compound	space group	system	functional	result	experiment
Sr2Ru2O7	Fd-3m	neutral O vacancy	r²SCAN	change in total supercell magnetisation on introducing a vacancy -1.44 Bohr magnetons	-
tetragonal chromium monoboride	-	-	r²SCAN	volume per atom 8 Å³ per atom	CrB (Cmcm): volume = 8.55 Å³/atom (diffraction)
Ni3SbAs	Amm2	-	r²SCAN	magnetization M 0.0 μB/atom	-
Zr₄ON	I4₁md, no. 109	neutral missing N atom (V_N)	r²SCAN	change in total supercell magnetisation on introducing a vacancy 0.00 Bohr magnetons	-
Ta₂Zn₂N	P3̄m1, no. 164	-	r²SCAN	crystallographic density D_x 12.12 g/cm³; signed distance to the hull of all other phases (positive above) 191 meV/atom; cohesive energy per atom 5.19 eV per atom; density of states at the Fermi energy 0.36 per eV per atom	-
K3Na2In4I9	I4/mmm	interstitial H	the study of a defect (r²SCAN+rVV10, against HSE06's band edges)	defect formation enthalpy at mid-gap E_F under the growth conditions most favourable to the defect 1.44 eV	-
ScTiO3	Pnma	-	r²SCAN	crystallographic density D_x 4.48 g/cm³; signed distance to the hull of all other phases (positive above) 72 meV/atom; cohesive energy per atom 6.87 eV per atom	-
Cu2CdSiSe4	I-42m	-	HSE06	calculated bandgap energy 1.5 eV	-
Zr₄BN(100)	C2/m, no. 12	-	r²SCAN	electron work function 4.0 eV	-
LiCu2PS4	Pmn21	-	HSE06	magnetization M 0.0 μB/atom	-
Cs4Ni2Te5S	C2	-	r²SCAN+rVV10	magnetization M 0.0 μB/atom	-
B6TeO12	R-3	-	r²SCAN	G-modulus 25 GPa; Young modulus 55 GPa	-
Sr₃Sn₄Se	I4/mcm, no. 140	-	r²SCAN+rVV10	bulk elastic modulus 41 GPa	-
titanium monosilicide(201)	P2₁3, no. 198	-	r²SCAN	E_surf 1.2 J/m²	-
YPd₂Ga	P6₃/mmc, no. 194	-	PBEsol	bulk elastic modulus 120 GPa	-
NaNb8C6S4	P2/m	(001) surface	r²SCAN	electron work function 1.5 eV	-
Pa₃AsN₄	Cmcm, no. 63	temperature: 1600	PET-MAD corrected by r²SCAN, by classical dynamics at 300 K	linear expansion coefficient α at room temperature from MD with a DFT-corrected force field 7.1 ppm/°C	-
GdAg₁₄Cd₆InSn₆Te₁₄Se₁₄	P1, no. 1	-	HSE06	calculated bandgap energy 0.5 eV	-
chalcopyrite AgAlS2	I-42d	-	HSE06	magnetization M 0.0 μB/atom	-
ZnBe₃Se₄	I4̄2m, no. 121	-	G0W0 from r²SCAN (with r²SCAN's spin-orbit coupling added)	calculated lowest direct energy gap at the G0W0 level including spin–orbit interaction 4.03 eV; calculated offset of the smallest direct gap above the band gap in G0W0 with SOC 0.00 eV	-
SrRu₈O₂₀	P4̄2₁m, no. 113	-	r²SCAN	crystallographic density D_x 5.67 g/cm³; signed distance to the hull of all other phases (positive above) 73 meV/atom; cohesive energy per atom 4.95 eV per atom	-
Cs₂Cu₂SnS₄	Fddd, no. 70	-	r²SCAN	G-modulus 8 GPa; Young modulus 20 GPa	-
ErMo₁₅C₈	P1, no. 1	-	r²SCAN	bulk elastic modulus 284 GPa	-
Lu₂O₂Te	I4/mmm, no. 139	-	r²SCAN	bulk elastic modulus 92 GPa	-